Simulation summary

revTPSS predicts that rhombohedral Li₄Ag₂ZnGe (R3m, rhombohedral) has a mean density of states in a window of roughly ±0.2 eV centred on E_F of 0.256 states/eV per atom.

PW91 gives rhombohedral PbSiAs₂ (R3m, rhombohedral) a mean density of states in a window of roughly ±0.2 eV centred on E_F of 0.471 states/eV per atom.

PBE gives tetragonal Co₂PdSi₆ (I4/mmm, tetragonal) a mean density of states in a window of roughly ±0.2 eV centred on E_F of 0.283 states/eV per atom.

LDA gives tetragonal TiInP₂ (P4/mmm, tetragonal) a mean density of states in a window of roughly ±0.2 eV centred on E_F of 0.546 states/eV per atom and a mean Fermi speed of 5.013 10⁵ m/s.

revPBE gives tetragonal RuNi₆Al (P4/mmm, tetragonal) a mean density of states in a window of roughly ±0.2 eV centred on E_F of 1.031 states/eV per atom, a spin polarization near E_F of -24.32 % and a largest atomic spin magnetic moment of 1.241 μB.

PBEsol predicts that tetragonal La₂CuGa (P4/mmm, tetragonal) has a mean density of states in a window of roughly ±0.2 eV centred on E_F of 0.951 states/eV per atom and a mean Fermi speed of 3.103 10⁵ m/s.

PBE+D3(BJ) predicts that trigonal TaWS₃Se (P3m1, trigonal) has a mean density of states in a window of roughly ±0.2 eV centred on E_F of 0.426 states/eV per atom.

r²SCAN gives fluorite-type cobalt disilicide (Fm3̄m, cubic) (at 3 GPa) a mean density of states in a window of roughly ±0.2 eV centred on E_F of 0.315 states/eV per atom and a mean Fermi speed of 7.993 10⁵ m/s.

r²SCAN predicts that trigonal SrZn₂Sb₂ (P3̄m1, trigonal) has a mean density of states in a window of roughly ±0.2 eV centred on E_F of 0.016 states/eV per atom.

r²SCAN predicts that rock-salt TiN (Fm-3m) (-3% uniaxial strain along [001]) has a mean density of states in a window of roughly ±0.2 eV centred on E_F of 0.401 states/eV per atom, a mean Fermi speed of 7.384 10⁵ m/s, a strain energy per atom of 16.70 meV/atom and a longitudinal stress in uniaxial tension (+) or compression (−) of -20.00 GPa.

r2SCAN+SOC gives rhombohedral Y₄AgHg₂Cd (R3̄m, rhombohedral) (on the lattice of Y4AgHg2In) a mean density of states in a window of roughly ±0.2 eV centred on E_F of 0.612 states/eV per atom.

PBE predicts that orthorhombic WTaSiN (Pmm2, orthorhombic) has a mean density of states in a window of roughly ±0.2 eV centred on E_F of 0.380 states/eV per atom and a mean Fermi speed of 4.527 10⁵ m/s.

AM05 predicts that simple cubic elemental silicon has a mean density of states in a window of roughly ±0.2 eV centred on E_F of 0.419 states/eV per atom and a mean Fermi speed of 13.23 10⁵ m/s.

rev-vdW-DF2 gives TaNbN2 (P-6m2) (+3% biaxial strain in the (0001) plane, other dimensions held) a mean density of states in a window of roughly ±0.2 eV centred on E_F of 0.215 states/eV per atom and a mean Fermi speed of 4.602 10⁵ m/s.

r2SCAN+D3(BJ) gives BaAlSi (P-6m2) (-1.5% biaxial strain in the (0001) plane) a mean density of states in a window of roughly ±0.2 eV centred on E_F of 0.460 states/eV per atom, a mean Fermi speed of 4.966 10⁵ m/s, a strain energy per atom of 5.879 meV/atom and a mean in-plane stress (negative in compression) of -2.368 GPa.

PBEsol predicts that a two-dimensional crystal of NbMoTe₄ has a mean density of states in a window of roughly ±0.2 eV centred on E_F of 0.350 states/eV per atom.

r²SCAN gives beta-NbRu a mean density of states in a window of roughly ±0.2 eV centred on E_F of 1.515 states/eV per atom and a mean Fermi speed of 3.540 10⁵ m/s.

PBEsol gives cubic monostrontium ruthenate a mean density of states in a window of roughly ±0.2 eV centred on E_F of 0.567 states/eV per atom and a spin polarization near E_F of 7.67 %.

LDA gives Ba3PbO (Pm-3m) (on the lattice of Sr3PbO) a mean density of states in a window of roughly ±0.2 eV centred on E_F of 0.282 states/eV per atom, a polycrystalline shear modulus in the Voigt-Reuss-Hill approximation of 38.62 GPa, an isotropic Young's modulus in the Voigt–Reuss–Hill (VRH) scheme of 100.5 GPa, a C11 of 152.9 GPa, a C12 of 50.41 GPa and a C44 of 31.91 GPa.

LDA gives orthorhombic CaMgMn₂Bi₄ (Pmm2, orthorhombic) (remark: doubtful) a mean density of states in a window of roughly ±0.2 eV centred on E_F of 0.533 states/eV per atom.

vdW-DF-cx gives rhombohedral CaSc₂NbO₆ (R32, rhombohedral) a mean density of states in a window of roughly ±0.2 eV centred on E_F of 0.436 states/eV per atom.

optB88-vdW gives cubic Ni₂AuSn (Fm3̄m, cubic) a mean density of states in a window of roughly ±0.2 eV centred on E_F of 0.567 states/eV per atom and a mean Fermi speed of 6.251 10⁵ m/s.

PBEsol gives tetragonal BaFe₂PbO₆ (P4/mmm, tetragonal) (remark: doubtful) a mean density of states in a window of roughly ±0.2 eV centred on E_F of 0.245 states/eV per atom and a spin polarization near E_F of -11.26 %.

PBE predicts that orthorhombic LiCaAlAs₂ (Pmmm, orthorhombic) (on the lattice of LiCaAlP2) (remark: doubtful) has a mean density of states in a window of roughly ±0.2 eV centred on E_F of 0.479 states/eV per atom.

PBE+D3(BJ) predicts that rhombohedral Ca₂Hg₃Sn (R3̄m, rhombohedral) (on the lattice of Ca2Hg3Ge) (remark: doubtful: the k-mesh, or the interpolation on it, may be too coarse) has a mean density of states in a window of roughly ±0.2 eV centred on E_F of 0.472 states/eV per atom.

WC gives tetragonal Ir₂NiCu (I4/mmm, tetragonal) (on the lattice of Co2NiCu) a mean density of states in a window of roughly ±0.2 eV centred on E_F of 1.240 states/eV per atom, a mean Fermi speed of 3.631 10⁵ m/s and a largest atomic spin magnetic moment of 0.000 μB.

PW91 gives B2 RuGa (Pm-3m) a mean density of states in a window of roughly ±0.2 eV centred on E_F of 0.923 states/eV per atom, a mean Fermi speed of 4.695 10⁵ m/s, a directionally averaged bare plasma frequency of 7.317 eV and a (ρλ)_avg over directions of 5.819 10⁻¹⁶ Ω m².

r2SCAN+rVV10 predicts that NiAs-type MoN (P63/mmc) has a mean density of states in a window of roughly ±0.2 eV centred on E_F of 0.459 states/eV per atom and a mean Fermi speed of 7.169 10⁵ m/s.

PBE predicts that L10 iron platinum has a mean density of states in a window of roughly ±0.2 eV centred on E_F of 0.672 states/eV per atom, a mean Fermi speed of 5.023 10⁵ m/s, a spin polarization near E_F of -41.08 %, a largest atomic spin magnetic moment of 2.944 μB, a directionally averaged bare plasma frequency of 6.513 eV and an intraband plasma frequency ω_p (E ∥ ab) of 6.754 eV. As measured, FePt (P4/mmm) has an ordered moment of 2.8 μB (for Fe, by neutron diffraction, on a bulk sample).

PBE gives a two-dimensional crystal of PdTaNbTe₆ (remark: doubtful) a mean density of states in a window of roughly ±0.2 eV centred on E_F of 0.255 states/eV per atom.

rSCAN predicts that trigonal Ta₂NbC₃ (P3̄m1, trigonal) has a mean density of states in a window of roughly ±0.2 eV centred on E_F of 0.314 states/eV per atom.

PBE gives trigonal Cu₂MgSnS₄ (copper magnesium tin sulfide) (P3̄m1, trigonal) (at 2 GPa) a mean density of states in a window of roughly ±0.2 eV centred on E_F of 0.562 states/eV per atom.